How well do first-principles methods describe O3-NaRhO2 (R-3m)?

Lattice constant a. Calculations give 3.121 Å with DFT (r2SCAN) and 3.122 Å with DFT-PBEsol. Measurements give 3.097 Å (diffraction).

Band gap. Calculations give 1.72 eV with DFT (r2SCAN), 2.98 eV with GW (G0W0@r2SCAN), 1.15 eV with DFT (LDA), 2.50 eV with GW (G0W0@PBE), 3.22 eV with hybrid DFT (HSE06), 1.15 eV with LDA (VWN), 3.06 eV with HSE06@PBE, 1.19 eV with DFT-PBE, 1.19 eV with revPBE, 1.73 eV with r2SCAN+rVV10, 2.46 eV with GW (G0W0@PBEsol), 1.30 eV with PW91, 1.19 eV with DFT-PBEsol and 2.77 eV with mBJ. Experiment gives 1.8 eV (298 K, UV-vis diffuse reflectance).

Lattice constant c. Calculations give 15.27 Å with DFT (r2SCAN) and 15.23 Å with DFT-PBEsol. In the lab it is 15.527 Å (diffraction).

Volume. Calculations give 10.86 Å³/atom with WC, 11.25 Å³/atom with DFT-PBE, 10.31 Å³/atom with DFT (LDA), 11.18 Å³/atom with CHGNet 0.3.0 (machine-learned potential), 10.69 Å³/atom with hybrid DFT (HSE06), 10.94 Å³/atom with MACE-MPA-0+D3(BJ) (machine-learned potential), 10.74 Å³/atom with DFT (r2SCAN), 10.67 Å³/atom with SCAN, 10.74 Å³/atom with PET-OMAD-S (machine-learned potential), 10.6 Å³/atom with r2SCAN+rVV10, 10.97 Å³/atom with SevenNet-0+D3(BJ) (machine-learned potential), 10.71 Å³/atom with DFT-PBEsol, 11.34 Å³/atom with MACE-MPA-0 (machine-learned potential) and 10.62 Å³/atom with PET-MAD-S 1.6 (machine-learned potential). In the lab it is 10.75 Å³/atom (diffraction).